According to PBE+U, monoclinic LiFeSb₂O₇ (C2, no. 5) has a lattice constant a of 6.475 Å, a lattice constant b of 8.812 Å, a lattice constant c of 5.287 Å and a β of the conventional cell of 101.8 °.
According to revPBE, monoclinic Ti₃GeO₈ (P2, no. 3) (at the lattice parameters of Sn₃GeO₈) has a mean electron effective mass of 1.50 m_e.
At the DFT (PBE) level, monoclinic Sn₃Ge₈Si₃ (Cm, no. 8) (ε_[001] = +2.25%, uniaxial) shows a density of states within about 0.4 eV of the Fermi level of 0.093 states/eV per atom, an energy relative to the unstrained cell of 2.863 meV/atom and a uniaxial stress, positive in tension of 1.650 GPa.
According to DFT (PBE), orthorhombic V₃RhSi₂Ge (Pnma, no. 62) has a net magnetic moment of 0.0 μB/atom.
At the DFT (PBE) level, zinc oxide (ε_[112̄0] = +1%, uniaxial) (remark: without LO-TO splitting) shows a highest zone-center phonon frequency of 509 cm-1. As measured, ZnO (P63mc) has a highest zone-centre phonon of 552 cm⁻¹ (the silent B1 mode, at 10 K, by inelastic neutron scattering, on a single crystal).
At the DFT (PBEsol) level, tetragonal tantalum pentoxide (I4/mmm, no. 139) shows a volume of 19 Å³/atom. In experiments on Ta2O5 (Pmmm), the volume is 12.73 Å³/atom (diffraction).
According to PET-OMat-S (machine-learned potential), rhombohedral TiNbCo₄Al₂ (R3̄m, no. 166) has an elastic constant C44 of 104.6 GPa.
According to DFT (r2SCAN), Cu4SnN4 (P-43m) (remark: doubtful: it includes the strain energy of another functional's geometry) has a formation energy of 0.7 eV/atom.
According to LAK, rock-salt TiN (Fm-3m) has a density of states within about 0.2 eV of the Fermi level of 0.426 states/eV per atom and a mean Fermi velocity of 7.095 10⁵ m/s.
According to DFT-LDA, β-BiI (C2/m) has a hole mass (harmonic mean over directions) of 0.709 m_e.
At the MS2 level, orthorhombic MgHgSeTe (Pmm2, no. 25) shows a hole mass (harmonic mean over directions) of 0.211 m_e.
At the EAM (force field) level, rhombohedral PdAu (R3̄m, no. 166) (under biaxial strain of +1% in the (0001) plane) shows a volume of 16 Å³/atom.
According to DFT (PBEsol), AlF3 (Pm-3m) (-1% biaxial strain in the (001) plane) has a volume of 11 Å³/atom. In experiments on unstrained AlF3 (R-3c), the volume is 10.90 Å³/atom (diffraction).
At the DFT (PBE) level, tetragonal TlInSSe (P4/mmm, no. 123) (under biaxial strain of +2.4% in the (100) plane) shows a lattice constant c of 5.989 Å, a density of 6.834 g/cm³, a mean distance to the nearest neighbour of 2.956 Å, a shortest distance from Se to its first shell of neighbours of 2.956 Å, a longest distance from Se to its first shell of neighbours of 2.994 Å and a strain normal to the (100) plane of -2.429 %.
At the DFT (r2SCAN) level, orthorhombic Sr₂OCl₂ (Cmmm, no. 65) shows a lattice constant a of 5.066 Å, a lattice constant b of 13.68 Å, a lattice constant c of 3.473 Å, a density of 3.618 g/cm³, a mean distance to the nearest neighbour of 2.706 Å and a shortest distance from O to its first shell of neighbours of 2.412 Å.
At the WC level, an atomically thin sheet of SnTaVS₆ shows a net magnetic moment of 0.1 μB/atom.